First-principles data

DFT (PBEsol) run on orthorhombic lanthanum dititanate (#36), -0.5% biaxial strain parallel to (010) finished: lowest optical phonon frequency at Γ (imaginary shown as negative) = 47.01 cm⁻¹
DFT (PBE) run on In3V3N8 (#6), +2.4% biaxial strain parallel to (001) finished: E(ε) − E(0) = 8.039 meV per atom, average in-plane normal stress (+ tensile, − compressive) = 3.678 GPa
DFT (PBE) run on Ba2YCu4O8 (Y-124) (#65) finished: cell volume per atom = 13.8 Å³/atom [experiment: volume 13.49 Å³/atom (295 K, diffraction)]
DFT (PBE) run on ScSi2NbO8 (#119) finished: directionally averaged hole effective mass (harmonic mean) = 2.569 m_e
PBE+D3(BJ) run on ordered VSnS3.5Se0.5 (#156), uniaxial [11-20] strain of +2%, laterally clamped finished: magnetic moment per atom = 0.18 μ_B/atom
DFT (PBEsol) run on ScInYN3 (#164) (remark: doubtful: it includes the strain energy of another functional's geometry) finished: E_f = -1.25 eV atom⁻¹
DFT (PBE) run on MgAl (#187) finished: E_f = 0.04 eV atom⁻¹
PBEsol+U run on TiSi3O8 (#12), biaxially strained by +2.25% in the (010) plane, cell otherwise fixed finished: calculated direct band gap = 2.224 eV
HSE06@PBE run on KInP2S7 (#5) finished: calculated band gap = 3.12 eV
optB88-vdW run on Hf6AlSiC4 (P-6m2), on the lattice of Ti6AlSiC4 finished: density of states within about 0.4 eV of the Fermi energy = 0.242 states/eV per atom
revPBE run on NbW2Mo3 (Cmm2), +1.5% biaxial strain in the (010) plane finished: density of states within about 0.2 eV of the Fermi energy = 0.519 states/eV per atom
DFT (PBE) run on MgPb2S2Se (#71), -3.6% biaxial strain parallel to (001) finished: cell volume per atom = 23.8 Å³/atom
r2SCAN+rVV10 run on ordered In0.75Ga0.25Se0.5S0.5 (#156), -3% biaxial strain parallel to (0001) finished: cell volume per atom = 25.6 Å³/atom
r2SCAN+rVV10 run on Zr4CoAu (#97) finished: density of states within about 0.2 eV of the Fermi energy = 1.164 states/eV per atom
r2SCAN meta-GGA run on RbBF4 (rubidium tetrafluoroborate) (#63) finished: lowest optical phonon frequency at Γ (imaginary shown as negative) = 11.25 cm⁻¹, direction-averaged optical dielectric constant = 1.687, mean long-wavelength refractive index = 1.299 [experiment: RbBF4 (Pnma): refractive index 1.333 (at 589 nm)]
PBE+D4 run on LiBr (lithium bromide), 2D sheet, under an in-plane biaxial strain of +3.2% finished: conduction band minimum below the vacuum level = 1.98 eV
DFT (PBE) run on ZnSnO3 (zinc metastannate) (#161) finished: energy relative to the Cm phase = -147.2 meV per atom
DFT-LDA run on NiPdGe2 (#31) finished: calculated band gap = 0.00 eV
DFT (PBE) run on PdP2 (palladium diphosphide) (#15), +1% biaxial strain parallel to (001) finished: directionally averaged hole effective mass (harmonic mean) = 0.798 m_e
DFT (PBEsol) run on LuCdSn (#216) finished: cell volume per atom = 25.6 Å³/atom
DFT (PBEsol) run on ordered Sn0.25Ge0.75O2 (#71), uniaxial [010] strain of +1.6%, laterally clamped finished: conduction-band effective mass = 0.20 m_e
PBE+D3(BJ) run on AlB2N2P (#8), uniaxial [001] strain of -1.5%, laterally clamped finished: E(ε) − E(0) = 1.540 meV per atom, applied uniaxial stress (σ > 0 for tension) = -2.475 GPa
SevenNet-0 (machine-learned potential) run on Sr2TiPbO6 (#123) finished: cell volume per atom = 14.0 Å³/atom
SevenNet-0 (machine-learned potential) run on HfZrMoN3 (P3m1) finished: lowest optical phonon frequency at Γ (imaginary shown as negative) = 23.10 cm⁻¹
DFT-LDA run on GaB3N2P2 (#156), in the unit cell of AlB3N2P2 finished: calculated band gap = 0.58 eV
DFT (PBE) run on TiMn5Sn2 (#38), -1.5% biaxial strain parallel to (100) (remark: doubtful) finished: longest Ti–X distance (X = first-shell neighbor) = 2.941 Å, strain along the (100) plane normal = 0.895 %
DFT-LDA run on Na3Bi2 (C2/c) (remark: doubtful) finished: density of states within about 0.2 eV of the Fermi energy = 0.277 states/eV per atom
r2SCAN meta-GGA run on BiGe2SbS5, 2D sheet, under an in-plane biaxial strain of +2.25% finished: calculated direct band gap = 0.911 eV
PET-OMat-S (machine-learned potential) run on VCo2NiSi2 (#11), uniaxially strained by -0.5% along [001] finished: cell volume per atom = 11.5 Å³/atom
DFT (PBE) run on ordered CuIn0.5Al0.5O2 (#164), in the unit cell of Cu2GaAlO4 finished: average distance from each atom to its closest neighbor = 1.862 Å, ⟨d⟩ from the In site to its 6 NNs = 2.096 Å
LDA (VWN) run on TaHfSe4 (#187), in the unit cell of TaMoSe4 finished: density of states within about 0.2 eV of the Fermi energy = 0.539 states/eV per atom
DFT-LDA run on BiSb3Se3Te3 (#160), pressurized to 6 GPa finished: cell volume per atom = 26.2 Å³/atom